Formula, Space group, Theory, Remark, Result, lab value
TiSi2O6, C2/c, r²SCAN, -, "κph,a (300 K, r2SCAN BTE) 8.90 W/m-K; lattice thermal conductivity along the b axis at 300 K (BTE, r2SCAN) 9.07 W/m-K; κL,c(300 K) from DFT (r2SCAN) + phonon BTE 13.90 W/m-K; thermal-conductivity-weighted median phonon mean free path at 300 K from r2SCAN BTE calculations 31.7 nm; Tr(κL)/3 of the isotopically pure material at 300 K (BTE, r2SCAN functional) 10.67 W/m-K; four-phonon scattering rate of heat-carrying phonons normalized to their total rate at 300 K (Boltzmann equation, r2SCAN functional) 11.9 %", -
tetragonal Rb2ZnSnTe4, I-42m, r²SCAN+rVV10, -, "κph,a (300 K, r2SCAN BTE) 0.97 W/m-K; lattice thermal conductivity along the b axis at 300 K (BTE, r2SCAN) 0.97 W/m-K; κL,c(300 K) from DFT (r2SCAN) + phonon BTE 2.02 W/m-K; thermal-conductivity-weighted median phonon mean free path at 300 K from r2SCAN BTE calculations 14.1 nm; Tr(κL)/3 of the isotopically pure material at 300 K (BTE, r2SCAN functional) 1.33 W/m-K; four-phonon scattering rate of heat-carrying phonons normalized to their total rate at 300 K (Boltzmann equation, r2SCAN functional) 11.4 %", -
wurtzite CdO, P63mc, r²SCAN, -, "κph,a (300 K, r2SCAN BTE) 11.97 W/m-K; lattice thermal conductivity along the b axis at 300 K (BTE, r2SCAN) 11.97 W/m-K; κL,c(300 K) from DFT (r2SCAN) + phonon BTE 17.42 W/m-K; thermal-conductivity-weighted median phonon mean free path at 300 K from r2SCAN BTE calculations 23.9 nm; Tr(κL)/3 of the isotopically pure material at 300 K (BTE, r2SCAN functional) 14.17 W/m-K; four-phonon scattering rate of heat-carrying phonons normalized to their total rate at 300 K (Boltzmann equation, r2SCAN functional) 17.0 %", -
monoclinic InGaTe3, Cc, r²SCAN, -, "κph,a (300 K, r2SCAN BTE) 2.02 W/m-K; lattice thermal conductivity along the b axis at 300 K (BTE, r2SCAN) 1.49 W/m-K; κL,c(300 K) from DFT (r2SCAN) + phonon BTE 2.03 W/m-K; thermal-conductivity-weighted median phonon mean free path at 300 K from r2SCAN BTE calculations 61.7 nm; Tr(κL)/3 of the isotopically pure material at 300 K (BTE, r2SCAN functional) 1.91 W/m-K; four-phonon scattering rate of heat-carrying phonons normalized to their total rate at 300 K (Boltzmann equation, r2SCAN functional) 17.5 %", -
rhombohedral Sr3Lu4O9, R3, r²SCAN, -, "κph,a (300 K, r2SCAN BTE) 3.53 W/m-K; lattice thermal conductivity along the b axis at 300 K (BTE, r2SCAN) 3.53 W/m-K; κL,c(300 K) from DFT (r2SCAN) + phonon BTE 4.26 W/m-K; thermal-conductivity-weighted median phonon mean free path at 300 K from r2SCAN BTE calculations 60.6 nm; Tr(κL)/3 of the isotopically pure material at 300 K (BTE, r2SCAN functional) 3.77 W/m-K; four-phonon scattering rate of heat-carrying phonons normalized to their total rate at 300 K (Boltzmann equation, r2SCAN functional) 10.2 %", -
SnIrSe, P21/c, r²SCAN, -, "κph,a (300 K, r2SCAN BTE) 14.06 W/m-K; lattice thermal conductivity along the b axis at 300 K (BTE, r2SCAN) 14.09 W/m-K; κL,c(300 K) from DFT (r2SCAN) + phonon BTE 13.91 W/m-K; thermal-conductivity-weighted median phonon mean free path at 300 K from r2SCAN BTE calculations 106.8 nm; Tr(κL)/3 of the isotopically pure material at 300 K (BTE, r2SCAN functional) 14.40 W/m-K; four-phonon scattering rate of heat-carrying phonons normalized to their total rate at 300 K (Boltzmann equation, r2SCAN functional) 2.2 %", -
chalcopyrite CuGaS2, I-42d, r²SCAN, -, "κph,a (300 K, r2SCAN BTE) 10.65 W/m-K; lattice thermal conductivity along the b axis at 300 K (BTE, r2SCAN) 10.65 W/m-K; κL,c(300 K) from DFT (r2SCAN) + phonon BTE 11.91 W/m-K; thermal-conductivity-weighted median phonon mean free path at 300 K from r2SCAN BTE calculations 218.1 nm; Tr(κL)/3 of the isotopically pure material at 300 K (BTE, r2SCAN functional) 11.14 W/m-K; four-phonon scattering rate of heat-carrying phonons normalized to their total rate at 300 K (Boltzmann equation, r2SCAN functional) 13.7 %", thermal conductivity = 9.3 W/(m K) (295 K)
hexagonal Al4SiC4, P63mc, r²SCAN, -, "κph,a (300 K, r2SCAN BTE) 32.34 W/m-K; lattice thermal conductivity along the b axis at 300 K (BTE, r2SCAN) 32.34 W/m-K; κL,c(300 K) from DFT (r2SCAN) + phonon BTE 20.25 W/m-K; thermal-conductivity-weighted median phonon mean free path at 300 K from r2SCAN BTE calculations 46.5 nm; Tr(κL)/3 of the isotopically pure material at 300 K (BTE, r2SCAN functional) 28.55 W/m-K; four-phonon scattering rate of heat-carrying phonons normalized to their total rate at 300 K (Boltzmann equation, r2SCAN functional) 3.2 %", -
Ca5Ga2As6, Pbam, r²SCAN+rVV10, -, "κph,a (300 K, r2SCAN BTE) 2.28 W/m-K; lattice thermal conductivity along the b axis at 300 K (BTE, r2SCAN) 2.18 W/m-K; κL,c(300 K) from DFT (r2SCAN) + phonon BTE 4.11 W/m-K; thermal-conductivity-weighted median phonon mean free path at 300 K from r2SCAN BTE calculations 24.6 nm; Tr(κL)/3 of the isotopically pure material at 300 K (BTE, r2SCAN functional) 2.88 W/m-K; four-phonon scattering rate of heat-carrying phonons normalized to their total rate at 300 K (Boltzmann equation, r2SCAN functional) 5.3 %", -
orthorhombic Ba3(CO3)Cl4, Pnma, r²SCAN, -, "κph,a (300 K, r2SCAN BTE) 0.81 W/m-K; lattice thermal conductivity along the b axis at 300 K (BTE, r2SCAN) 0.67 W/m-K; κL,c(300 K) from DFT (r2SCAN) + phonon BTE 0.49 W/m-K; thermal-conductivity-weighted median phonon mean free path at 300 K from r2SCAN BTE calculations 8.9 nm; Tr(κL)/3 of the isotopically pure material at 300 K (BTE, r2SCAN functional) 0.67 W/m-K; four-phonon scattering rate of heat-carrying phonons normalized to their total rate at 300 K (Boltzmann equation, r2SCAN functional) 10.8 %", -
monoclinic K2PbIn2O6, C2/m, r²SCAN, -, "κph,a (300 K, r2SCAN BTE) 6.07 W/m-K; lattice thermal conductivity along the b axis at 300 K (BTE, r2SCAN) 5.80 W/m-K; κL,c(300 K) from DFT (r2SCAN) + phonon BTE 2.50 W/m-K; thermal-conductivity-weighted median phonon mean free path at 300 K from r2SCAN BTE calculations 32.5 nm; Tr(κL)/3 of the isotopically pure material at 300 K (BTE, r2SCAN functional) 4.68 W/m-K; four-phonon scattering rate of heat-carrying phonons normalized to their total rate at 300 K (Boltzmann equation, r2SCAN functional) 6.6 %", -
ZnGaON, Pmc21, r²SCAN, -, "κph,a (300 K, r2SCAN BTE) 43.30 W/m-K; lattice thermal conductivity along the b axis at 300 K (BTE, r2SCAN) 32.46 W/m-K; κL,c(300 K) from DFT (r2SCAN) + phonon BTE 39.35 W/m-K; thermal-conductivity-weighted median phonon mean free path at 300 K from r2SCAN BTE calculations 212.8 nm; Tr(κL)/3 of the isotopically pure material at 300 K (BTE, r2SCAN functional) 40.10 W/m-K; four-phonon scattering rate of heat-carrying phonons normalized to their total rate at 300 K (Boltzmann equation, r2SCAN functional) 6.7 %", -
NiAs-type MgSe, -, r²SCAN+rVV10, -, "κph,a (300 K, r2SCAN BTE) 4.69 W/m-K; lattice thermal conductivity along the b axis at 300 K (BTE, r2SCAN) 4.69 W/m-K; κL,c(300 K) from DFT (r2SCAN) + phonon BTE 6.78 W/m-K; thermal-conductivity-weighted median phonon mean free path at 300 K from r2SCAN BTE calculations 12.6 nm; Tr(κL)/3 of the isotopically pure material at 300 K (BTE, r2SCAN functional) 5.59 W/m-K; four-phonon scattering rate of heat-carrying phonons normalized to their total rate at 300 K (Boltzmann equation, r2SCAN functional) 8.6 %", -
stannite Cu2ZnGeSe4, -, r²SCAN, without scattering by electrons, "κph,a (300 K, r2SCAN BTE) 7.28 W/m-K; lattice thermal conductivity along the b axis at 300 K (BTE, r2SCAN) 7.28 W/m-K; κL,c(300 K) from DFT (r2SCAN) + phonon BTE 6.33 W/m-K; Tr(κL)/3 of the isotopically pure material at 300 K (BTE, r2SCAN functional) 7.05 W/m-K; lattice thermal conductivity along the most conductive direction at 300 K (BTE, r2SCAN) 7.28 W/m-K", Cu2ZnGeSe4 (phase not stated): thermal conductivity = 3.21 W/(m K) (300 K)
beta-Sr2SiO4, -, r²SCAN, -, "κph,a (300 K, r2SCAN BTE) 1.63 W/m-K; lattice thermal conductivity along the b axis at 300 K (BTE, r2SCAN) 2.28 W/m-K; κL,c(300 K) from DFT (r2SCAN) + phonon BTE 1.58 W/m-K; thermal-conductivity-weighted median phonon mean free path at 300 K from r2SCAN BTE calculations 13.8 nm; Tr(κL)/3 of the isotopically pure material at 300 K (BTE, r2SCAN functional) 1.81 W/m-K; four-phonon scattering rate of heat-carrying phonons normalized to their total rate at 300 K (Boltzmann equation, r2SCAN functional) 13.0 %", -
tetragonal LaTeCl, P4/nmm, r²SCAN+rVV10, -, "κph,a (300 K, r2SCAN BTE) 4.59 W/m-K; lattice thermal conductivity along the b axis at 300 K (BTE, r2SCAN) 4.59 W/m-K; κL,c(300 K) from DFT (r2SCAN) + phonon BTE 3.47 W/m-K; thermal-conductivity-weighted median phonon mean free path at 300 K from r2SCAN BTE calculations 13.2 nm; Tr(κL)/3 of the isotopically pure material at 300 K (BTE, r2SCAN functional) 4.30 W/m-K; four-phonon scattering rate of heat-carrying phonons normalized to their total rate at 300 K (Boltzmann equation, r2SCAN functional) 8.0 %", -
monoclinic K2CN2, C2/m, r²SCAN, -, "κph,a (300 K, r2SCAN BTE) 2.40 W/m-K; lattice thermal conductivity along the b axis at 300 K (BTE, r2SCAN) 2.22 W/m-K; κL,c(300 K) from DFT (r2SCAN) + phonon BTE 2.71 W/m-K; thermal-conductivity-weighted median phonon mean free path at 300 K from r2SCAN BTE calculations 5.5 nm; Tr(κL)/3 of the isotopically pure material at 300 K (BTE, r2SCAN functional) 2.54 W/m-K; four-phonon scattering rate of heat-carrying phonons normalized to their total rate at 300 K (Boltzmann equation, r2SCAN functional) 35.0 %", -
rhombohedral Zn3InGaO6, R3m, r²SCAN, -, "κph,a (300 K, r2SCAN BTE) 27.89 W/m-K; lattice thermal conductivity along the b axis at 300 K (BTE, r2SCAN) 27.89 W/m-K; κL,c(300 K) from DFT (r2SCAN) + phonon BTE 14.35 W/m-K; thermal-conductivity-weighted median phonon mean free path at 300 K from r2SCAN BTE calculations 126.5 nm; Tr(κL)/3 of the isotopically pure material at 300 K (BTE, r2SCAN functional) 24.32 W/m-K; four-phonon scattering rate of heat-carrying phonons normalized to their total rate at 300 K (Boltzmann equation, r2SCAN functional) 7.0 %", -
tetragonal Ga4SnSb2Se, I-42m, r²SCAN+rVV10, -, "κph,a (300 K, r2SCAN BTE) 11.65 W/m-K; lattice thermal conductivity along the b axis at 300 K (BTE, r2SCAN) 11.65 W/m-K; κL,c(300 K) from DFT (r2SCAN) + phonon BTE 9.66 W/m-K; thermal-conductivity-weighted median phonon mean free path at 300 K from r2SCAN BTE calculations 152.5 nm; Tr(κL)/3 of the isotopically pure material at 300 K (BTE, r2SCAN functional) 11.19 W/m-K; four-phonon scattering rate of heat-carrying phonons normalized to their total rate at 300 K (Boltzmann equation, r2SCAN functional) 12.9 %", -
beta-NaGaO2, -, r²SCAN, -, "κph,a (300 K, r2SCAN BTE) 7.97 W/m-K; lattice thermal conductivity along the b axis at 300 K (BTE, r2SCAN) 10.52 W/m-K; κL,c(300 K) from DFT (r2SCAN) + phonon BTE 9.71 W/m-K; thermal-conductivity-weighted median phonon mean free path at 300 K from r2SCAN BTE calculations 51.8 nm; Tr(κL)/3 of the isotopically pure material at 300 K (BTE, r2SCAN functional) 9.45 W/m-K; four-phonon scattering rate of heat-carrying phonons normalized to their total rate at 300 K (Boltzmann equation, r2SCAN functional) 7.9 %", -
tetragonal CsCd4P3, P4/mmm, r²SCAN+rVV10, -, "κph,a (300 K, r2SCAN BTE) 1.79 W/m-K; lattice thermal conductivity along the b axis at 300 K (BTE, r2SCAN) 1.79 W/m-K; κL,c(300 K) from DFT (r2SCAN) + phonon BTE 0.64 W/m-K; thermal-conductivity-weighted median phonon mean free path at 300 K from r2SCAN BTE calculations 10.7 nm; Tr(κL)/3 of the isotopically pure material at 300 K (BTE, r2SCAN functional) 1.41 W/m-K; four-phonon scattering rate of heat-carrying phonons normalized to their total rate at 300 K (Boltzmann equation, r2SCAN functional) 17.7 %", -
stannite Cu2ZnSiTe4, I-42m, r²SCAN, -, "κph,a (300 K, r2SCAN BTE) 9.20 W/m-K; lattice thermal conductivity along the b axis at 300 K (BTE, r2SCAN) 9.20 W/m-K; κL,c(300 K) from DFT (r2SCAN) + phonon BTE 7.30 W/m-K; thermal-conductivity-weighted median phonon mean free path at 300 K from r2SCAN BTE calculations 141.3 nm; Tr(κL)/3 of the isotopically pure material at 300 K (BTE, r2SCAN functional) 8.79 W/m-K; four-phonon scattering rate of heat-carrying phonons normalized to their total rate at 300 K (Boltzmann equation, r2SCAN functional) 15.8 %", -
monoclinic Hg2ZnSe3, Cc, r²SCAN, without scattering by electrons, "κph,a (300 K, r2SCAN BTE) 0.52 W/m-K; lattice thermal conductivity along the b axis at 300 K (BTE, r2SCAN) 0.43 W/m-K; κL,c(300 K) from DFT (r2SCAN) + phonon BTE 0.61 W/m-K; Tr(κL)/3 of the isotopically pure material at 300 K (BTE, r2SCAN functional) 0.52 W/m-K; lattice thermal conductivity along the most conductive direction at 300 K (BTE, r2SCAN) 0.61 W/m-K", -
Mn2FeO5, Cmcm, r²SCAN+rVV10, "without scattering by electrons or spins; metallic, and in good metals electrons carry most of the heat; the lattice part leaves out scattering by electrons, so may be too high", "κph,a (300 K, r2SCAN BTE) 3.84 W/m-K; lattice thermal conductivity along the b axis at 300 K (BTE, r2SCAN) 3.03 W/m-K; κL,c(300 K) from DFT (r2SCAN) + phonon BTE 5.21 W/m-K; Tr(κL)/3 of the isotopically pure material at 300 K (BTE, r2SCAN functional) 4.03 W/m-K; lattice thermal conductivity along the most conductive direction at 300 K (BTE, r2SCAN) 5.21 W/m-K", -
monoclinic Y2O2(O2), C2/m, r²SCAN, -, "κph,a (300 K, r2SCAN BTE) 18.07 W/m-K; lattice thermal conductivity along the b axis at 300 K (BTE, r2SCAN) 18.32 W/m-K; κL,c(300 K) from DFT (r2SCAN) + phonon BTE 15.86 W/m-K; thermal-conductivity-weighted median phonon mean free path at 300 K from r2SCAN BTE calculations 42.6 nm; Tr(κL)/3 of the isotopically pure material at 300 K (BTE, r2SCAN functional) 17.51 W/m-K; four-phonon scattering rate of heat-carrying phonons normalized to their total rate at 300 K (Boltzmann equation, r2SCAN functional) 3.4 %", -
rhombohedral MgHgTe2, R3m, r²SCAN, -, "κph,a (300 K, r2SCAN BTE) 2.04 W/m-K; lattice thermal conductivity along the b axis at 300 K (BTE, r2SCAN) 2.04 W/m-K; κL,c(300 K) from DFT (r2SCAN) + phonon BTE 1.33 W/m-K; thermal-conductivity-weighted median phonon mean free path at 300 K from r2SCAN BTE calculations 23.3 nm; Tr(κL)/3 of the isotopically pure material at 300 K (BTE, r2SCAN functional) 1.82 W/m-K; four-phonon scattering rate of heat-carrying phonons normalized to their total rate at 300 K (Boltzmann equation, r2SCAN functional) 31.0 %", -
tetragonal Gd2O2Te, I4/mmm, r²SCAN, without scattering by spins, "κph,a (300 K, r2SCAN BTE) 6.63 W/m-K; lattice thermal conductivity along the b axis at 300 K (BTE, r2SCAN) 6.63 W/m-K; κL,c(300 K) from DFT (r2SCAN) + phonon BTE 1.94 W/m-K; Tr(κL)/3 of the isotopically pure material at 300 K (BTE, r2SCAN functional) 5.11 W/m-K; lattice thermal conductivity along the most conductive direction at 300 K (BTE, r2SCAN) 6.63 W/m-K", -
Ag2GaBSe4, I-4, r²SCAN, -, "κph,a (300 K, r2SCAN BTE) 0.76 W/m-K; lattice thermal conductivity along the b axis at 300 K (BTE, r2SCAN) 0.76 W/m-K; κL,c(300 K) from DFT (r2SCAN) + phonon BTE 0.56 W/m-K; thermal-conductivity-weighted median phonon mean free path at 300 K from r2SCAN BTE calculations 4.2 nm; Tr(κL)/3 of the isotopically pure material at 300 K (BTE, r2SCAN functional) 0.70 W/m-K; four-phonon scattering rate of heat-carrying phonons normalized to their total rate at 300 K (Boltzmann equation, r2SCAN functional) 27.0 %", -
tetragonal Be2SnSiAs4, I-4, r²SCAN, -, "κph,a (300 K, r2SCAN BTE) 36.95 W/m-K; lattice thermal conductivity along the b axis at 300 K (BTE, r2SCAN) 36.95 W/m-K; κL,c(300 K) from DFT (r2SCAN) + phonon BTE 30.19 W/m-K; thermal-conductivity-weighted median phonon mean free path at 300 K from r2SCAN BTE calculations 331.4 nm; Tr(κL)/3 of the isotopically pure material at 300 K (BTE, r2SCAN functional) 36.80 W/m-K; four-phonon scattering rate of heat-carrying phonons normalized to their total rate at 300 K (Boltzmann equation, r2SCAN functional) 6.4 %", -
rhombohedral CsSbO3, R-3, r²SCAN+rVV10, -, "κph,a (300 K, r2SCAN BTE) 4.79 W/m-K; lattice thermal conductivity along the b axis at 300 K (BTE, r2SCAN) 4.79 W/m-K; κL,c(300 K) from DFT (r2SCAN) + phonon BTE 1.27 W/m-K; thermal-conductivity-weighted median phonon mean free path at 300 K from r2SCAN BTE calculations 9.5 nm; Tr(κL)/3 of the isotopically pure material at 300 K (BTE, r2SCAN functional) 3.62 W/m-K; four-phonon scattering rate of heat-carrying phonons normalized to their total rate at 300 K (Boltzmann equation, r2SCAN functional) 7.1 %", -
rhombohedral Cu3Mg2SbO6, R-3c, r²SCAN, -, "κph,a (300 K, r2SCAN BTE) 13.67 W/m-K; lattice thermal conductivity along the b axis at 300 K (BTE, r2SCAN) 13.67 W/m-K; κL,c(300 K) from DFT (r2SCAN) + phonon BTE 17.73 W/m-K; thermal-conductivity-weighted median phonon mean free path at 300 K from r2SCAN BTE calculations 67.8 nm; Tr(κL)/3 of the isotopically pure material at 300 K (BTE, r2SCAN functional) 15.38 W/m-K; four-phonon scattering rate of heat-carrying phonons normalized to their total rate at 300 K (Boltzmann equation, r2SCAN functional) 15.8 %", -
wurtzite MgTe, P63mc, r²SCAN+rVV10, -, "κph,a (300 K, r2SCAN BTE) 12.61 W/m-K; lattice thermal conductivity along the b axis at 300 K (BTE, r2SCAN) 12.61 W/m-K; κL,c(300 K) from DFT (r2SCAN) + phonon BTE 15.10 W/m-K; thermal-conductivity-weighted median phonon mean free path at 300 K from r2SCAN BTE calculations 105.9 nm; Tr(κL)/3 of the isotopically pure material at 300 K (BTE, r2SCAN functional) 14.02 W/m-K; four-phonon scattering rate of heat-carrying phonons normalized to their total rate at 300 K (Boltzmann equation, r2SCAN functional) 21.0 %", -